r2SCAN+rVV10 run on Mg2RhAgSb2 (I-42d) finished: mean atomic volume = 21.1 A^3/atom
PBE0 run on tetragonal BaO2 (I4/mmm) finished: mean atomic volume = 16.5 A^3/atom [lab value: volume = 16.33 Å³/atom (diffraction)]
r2SCAN meta-GGA run on Pd₁₅S₂ (R3̄) finished: mean atomic volume = 15.1 A^3/atom
HSE06 hybrid DFT run on K₂O₄Ti (Pbcn) finished: mean atomic volume = 14.9 A^3/atom
r2SCAN meta-GGA run on CaO₃Pt (R3̄), ISPIN = 1 finished: mean atomic volume = 12.7 A^3/atom [lab value: CaO3Pt (Cmcm): volume = 11.40 Å³/atom (diffraction)]
r2SCAN+rVV10 run on As₇Cl₃ (P3̄) finished: mean atomic volume = 26.9 A^3/atom
r2SCAN meta-GGA run on Dy3GaO6 (Cmc21) finished: mean atomic volume = 13.2 A^3/atom [lab value: volume = 13.43 Å³/atom (diffraction)]
HSE06 hybrid DFT run on GeSeY₂ (R3̄m) finished: mean atomic volume = 25.0 A^3/atom
r2SCAN meta-GGA run on CuInO₄Sr₂ (P2₁/c) finished: mean atomic volume = 16.4 A^3/atom
GGA-PBEsol run on RbHf3N4 (P63mc) finished: mean atomic volume = 13.4 A^3/atom
r2SCAN meta-GGA run on O₆RbRu₂ (P3̄1m) finished: mean atomic volume = 16.1 A^3/atom
r2SCAN meta-GGA run on CaNiSn (Pnma) finished: mean atomic volume = 20.8 A^3/atom
r2SCAN meta-GGA run on monoclinic gallium sesquiselenide finished: mean atomic volume = 25.2 A^3/atom [lab value: volume = 24.56 Å³/atom (diffraction)]
r2SCAN meta-GGA run on CuGaGeNi (Pmc2₁) finished: mean atomic volume = 13.8 A^3/atom
r2SCAN meta-GGA run on Na2MgSnSi4O12 (C2) finished: mean atomic volume = 11.1 A^3/atom
r2SCAN meta-GGA run on Nb₂O₇Sn₂ (P2/c) finished: mean atomic volume = 15.7 A^3/atom
HSE06 hybrid DFT run on AgCu₂Ga₃O₆ (P3̄m1) finished: mean atomic volume = 11.3 A^3/atom
r2SCAN+D4 run on S₁₀Sc₃Ta₂ (C2/m) finished: mean atomic volume = 21.3 A^3/atom
r2SCAN+rVV10 run on NbW2Se2S3Cl (Pm) finished: mean atomic volume = 19.4 A^3/atom
r2SCAN meta-GGA run on GaIr₃La₂ (R3̄m) finished: mean atomic volume = 19.1 A^3/atom
rev-vdW-DF2 run on BiSe₆Sn₅ (P2₁/m) finished: mean atomic volume = 27.3 A^3/atom
r2SCAN+U+rVV10 run on Cr₄Fe₂O₁₅ (P1) finished: mean atomic volume = 14.7 A^3/atom
r2SCAN meta-GGA run on BeBr₆Pt (C222₁) finished: mean atomic volume = 34.0 A^3/atom
r2SCAN meta-GGA run on Pd₂₁Ru₃Y₈ (Fm3̄m) finished: mean atomic volume = 17.1 A^3/atom
r2SCAN meta-GGA run on FeOs₂Sb (Fm3̄m) finished: mean atomic volume = 15.1 A^3/atom
r2SCAN meta-GGA run on hafnium oxyphosphate (Cmce) finished: mean atomic volume = 13.1 A^3/atom
r2SCAN meta-GGA run on PKU-5 (Al4B6O15) finished: mean atomic volume = 9.8 A^3/atom
r2SCAN+rVV10 run on CdNa₂SnTe₄ (I4̄) finished: mean atomic volume = 37.0 A^3/atom
r2SCAN+rVV10 run on Mo₈ReS₁₅ (Cm) finished: mean atomic volume = 17.6 A^3/atom
r2SCAN+rVV10 run on Al₃C₂MgN (P6₃/mmc) finished: mean atomic volume = 11.0 A^3/atom
r2SCAN meta-GGA run on CuSb2 (Pnnm) finished: mean atomic volume = 23.1 A^3/atom
r2SCAN meta-GGA run on ClGaTe (Pnnm) finished: mean atomic volume = 30.2 A^3/atom [lab value: volume = 28.80 Å³/atom (diffraction)]